Calculated properties

* BiPbSbTe$_4$ [I$\bar{4}$m2], at 4 GPa: TPSS calculated band gap 0.00 eV
* FeCo2NiAl8 [P4/mmm], at 4 GPa: SCAN calculated band gap 0.00 eV
* GeNiSi [F$\bar{4}$3m]: r²SCAN calculated band gap 0.00 eV
* Y$_6$TeO$_{12}$ [R$\bar{3}$]: GGA-PBEsol calculated band gap 2.59 eV
* CuAl$_2$Co$_5$ [P3m1]: DFT-LDA calculated band gap 0.00 eV
* ordered BaZr$_{0.5}$Ti$_{0.5}$O$_3$ [P4mm]: HSE calculated band gap 3.92 eV; vs measured: BaZr0.5Ti0.5O3 (alloy, Pm-3m): band gap = 3.3 eV (diffuse reflectance)
* ordered Cs$_{0.5}$Na$_{0.5}$F [R$\bar{3}$m], +1.5% biaxial strain in the (0001) plane: GW (G₀W₀@PBE) calculated band gap 8.53 eV
* In$_6$PAs$_5$ [P3m1]: r²SCAN calculated band gap 0.24 eV